We ran MS0 on SrCO3 in R3m (-0.75% biaxial strain in the (11-20) plane) and found that its volume is 13 Å³/atom. As measured, unstrained SrCO3 (Pnma) has a volume of 12.84 Å³/atom (diffraction).
We ran GFN1-xTB (tight binding) on ordered Sn0.375Si0.625 in R3m, #160 (pressure: 4 GPa) and found that its volume is 24 Å³/atom.
When Ta2VRh in P4/mmm, #123 is calculated with r²SCAN, the volume is 16 Å³/atom.
When Ag3O2 in R-3m, #166 is calculated with SCAN+rVV10, the volume is 16 Å³/atom.